Simulation summary

Al$_\text{Hg}$ (next to 1 S and 3 Se) in HgZn$_2$S$_2$Se (P3m1, trigonal) (16.7% Al) was studied in DFT (PBE) (remark: doubtful: the moment doesn't fit the electron count, so bands are partly filled on this k-mesh), where its calculated ε(lowest unoccupied) − ε(highest occupied) equals 0.000 eV.
Within AM05, Ni$_3$Pd$_5$Ag$_2$Cu$_2$In$_4$ (Cm, monoclinic) is found to have an electronic DOS in a window of about ±0.4 eV centered on the Fermi energy of 0.484 states/eV per atom.
Within DFT (PBE), a slab model of the (001) surface of PdGe (about 10 Å thick, with Al for the outermost Ge) is found to have a work function of 4.1 eV.
Within PBEsol+D3(BJ), neutral V$_\text{Al}$ (site 4 of 4) in GaAl$_4$P$_4$As (Cm, monoclinic) (30-atom cell) (remark: doubtful: the moment doesn't fit the electron count, so bands are partly filled on this k-mesh) is found to have a net spin magnetic moment per cell of 1.42 μB and a max. atomic spin moment m$_s$ of 0.176 μB.
Within DFT (PBE), the (110) surface of HfSiO4 (I41/amd) (7.0 Å film) is found to have a calculated direct band gap of 4.310 eV.
Within DFT (PBE), WMoSi$_4$ (C2/m, monoclinic) is found to have a minimum distance between any two atoms of 2.596 Å.
Within DFT (PBE), a Ti$_4$CN$_3$(110) slab (P4/mmm, tetragonal) (8.5 Å film) is found to have a surface energy γ of 1.3 J m-2.
Within DFT (PBE), Cr substituting for Fe in V6FeNi (Pm-3) (1 in 4) is found to have an electronic DOS in a window of about ±0.4 eV centered on the Fermi energy of 1.067 states/eV per atom.
Within RPBE, neutral V$_\text{Ru}$ (next to 1 Ge, 6 Ru and 6 Si) in Ru$_4$GeSi$_3$ (R3, rhombohedral) (32-atom cell) is found to have a calculated ε(lowest unoccupied) − ε(highest occupied) of 0.000 eV.
Hf$_3$TiN$_4$ (Pmmm, orthorhombic) was studied in optB88-vdW, where its electronic DOS in a window of about ±0.4 eV centered on the Fermi energy equals 0.341 states/eV per atom.
WMo$_6$C$_7$ (P$\bar{6}$m2, hexagonal) was studied in DFT (PBEsol), where its formation enthalpy equals -0.2 eV per atom.
Within DFT (PBEsol), neutral V$_\text{Te}$ in Ge$_2$STe (Pm, monoclinic) (32-atom cell) is found to have an average outward breathing displacement of the defect's nearest neighbours of -0.145 Å and a maximum host-atom displacement of 0.549 Å.
Within DFT (r2SCAN), In$_\text{Sn}$ in SnSi$_3$C$_2$Ge$_2$ (P3m1, trigonal) (1 in 4) is found to have a lattice parameter a of 3.587 Å, a unit cell dimension c of 12.12 Å, a ⟨d$_{NN}$⟩ (dopant site, 3-fold coordination) of 2.232 Å and a volume change per atom of -0.419 %.
Within r2SCAN+SOC, Mg substituting for Sc in Sc2GaN3 (Cmc21) (1 in 12) (remark: doubtful: it includes the strain energy of another functional's geometry) is found to have a substitutional energy of 3.4 eV.
Within MACE-MPA-0+D3(BJ) (machine-learned potential), neutral V$_\text{Al}$ (site 2 of 3) in GaAlP$_2$ (P3m1, trigonal) (36-atom cell, from the pure elements) is found to have an E$_{form}$ of 4.1 eV.
Within DFT (PBE), neutral Pd$_\text{Pt}$ in Pt$_2$Pd (P$\bar{3}$m1, trigonal) (27-atom cell, Pd-rich) is found to have an E$_{form}$ of -0.1 eV.
The (010) surface of AgTlSe (Pnma) (6.9 Å film) was studied in PET-MAD-S 1.6 (machine-learned potential), where its surface energy γ equals 0.3 J m-2.
Within DFT (PBE), Al$_3$InGa$_4$O$_{12}$ (P$\bar{3}$m1, trigonal) is found to have a V/N of 11 Å³ per atom.
Within DFT (PBEsol), Zn8S5Se3 (P3m1) is found to have a lattice parameter a of 3.857 Å and a unit cell dimension c of 25.25 Å.
Within DFT (r2SCAN), In$_\text{Si}$ in La$_3$Si$_2$ (P4/mbm, tetragonal) (1 in 12) is found to have a substitutional energy of 0.6 eV.
Neutral Te$_\text{S}$ in WHfS$_2$Te$_2$ (P$\bar{6}$m2, hexagonal) (24-atom cell) was studied in rev-vdW-DF2, where its average outward breathing displacement of the defect's nearest neighbours equals 0.116 Å and its maximum host-atom displacement equals 0.144 Å.
Within DFT-LDA, a Ga$_2$AsCl(100) slab (Pmn2$_1$, orthorhombic) (6.0 Å film) (remark: doubtful: it includes the strain energy of another functional's geometry) is found to have a surface energy γ of 0.5 J m-2.
Within DFT (PBE), Ni$_3$Zn$_2$Ga (P4/mmm, tetragonal) is found to have a formation enthalpy of -0.3 eV per atom.
Measurements on AlP (F-43m) find a formation enthalpy of -166.5 kJ/mol (single crystal, 298 K). wurtzite AlP was studied in DFT (r2SCAN), where its formation enthalpy equals -0.7 eV per atom.
Within DFT-LDA, neutral As$_\text{i}$ in GaAs (R$\bar{3}$m, rhombohedral) (28-atom cell) is found to have a calculated ε(lowest unoccupied) − ε(highest occupied) of 0.000 eV.
Within DFT-LDA, a slab model of the (10$\bar{1}$0) surface of PtSn (about 7 Å thick, with Ge for the outermost Sn) (remark: doubtful) is found to have a work function of 4.8 eV.
Within DFT (PBEsol), neutral V$_\text{W}$ (site 4 of 4) in W$_4$Ge$_3$Si$_5$ (Pm, monoclinic) (24-atom cell) is found to have an average outward breathing displacement of the defect's nearest neighbours of -0.055 Å and a maximum host-atom displacement of 0.157 Å.
As measured, the (111) surface of Cu (Fm-3m) has a work function of 4.94 eV (fcc, (111) face, photoemission spectral width with He I). a Cu(111) slab (Fm$\bar{3}$m, cubic) (6.3 Å film) was studied in DFT (PBE), where its work function equals 4.8 eV.
Within SevenNet-0 (machine-learned potential), AgCuAl$_2$ (P$\bar{6}$m2, hexagonal) is found to have a V/N of 16 Å³ per atom.
Within vdW-DF, double perovskite Ba2ScNbO6 (Fm-3m) is found to have a calculated widest band gap in the vicinity of the Fermi level of 2.776 eV and a calculated ε(lowest unoccupied) − ε(highest occupied) of 2.776 eV.
Zn$_3$Cd$_2$S$_4$Te (Imm2, orthorhombic) was studied in PET-OMat-S (machine-learned potential), where its formation enthalpy equals -0.7 eV per atom.
Within DFT (PBEsol), a Cu2Sb-type MnAlGe(100) slab (9.6 Å film) is found to have a magnetic moment per atom of 0.7 μB per atom.